First-principles data

SnAuLa (P63mc) was studied in r2SCAN+D3(BJ)-ATM, where its cell volume per atom equals 26.0 A^3/atom. Experimentally, SrCl2 (Fm-3m) at ambient pressure has a volume of 28.30 Å³/atom (diffraction). Within PBE, fluorite-type strontium chloride (Fm-3m) (under an applied pressure of 4.5 GPa) is found to have a cell volume per atom of 26.1 A^3/atom. When Ag (P63/mmc) at ambient pressure is measured, the volume is 17.81 Å³/atom (diffraction). Within PET-OMat-S (machine-learned potential), hexagonal close-packed elemental silver (under an applied pressure of 1.5 GPa) is found to have a cell volume per atom of 17.5 A^3/atom. Al2WTi (P4/mmm) was studied in r²SCAN, where its cell volume per atom equals 15.6 A^3/atom. Experiment gives CuAl (C2/m) a volume of 14.03 Å³/atom (diffraction). Within PET-OMAD-S (machine-learned potential), CuAl (P4/mmm) is found to have a cell volume per atom of 13.0 A^3/atom. Within revTPSS, ordered Al0.5Ga0.5F3 (R-3) is found to have a cell volume per atom of 11.3 A^3/atom. Measurements on YPtSb (F-43m) at ambient pressure find a volume of 23.05 Å³/atom (diffraction). Within PET-OMAD-S (machine-learned potential), half-Heusler yttrium platinum antimonide (under an applied pressure of 0.5 GPa) is found to have a cell volume per atom of 23.1 A^3/atom. In experiments on LiF (Fm-3m), the volume is 8.17 Å³/atom (diffraction). Within MACE-MPA-0 (machine-learned potential), LiF (Fm-3m) is found to have a cell volume per atom of 8.6 A^3/atom.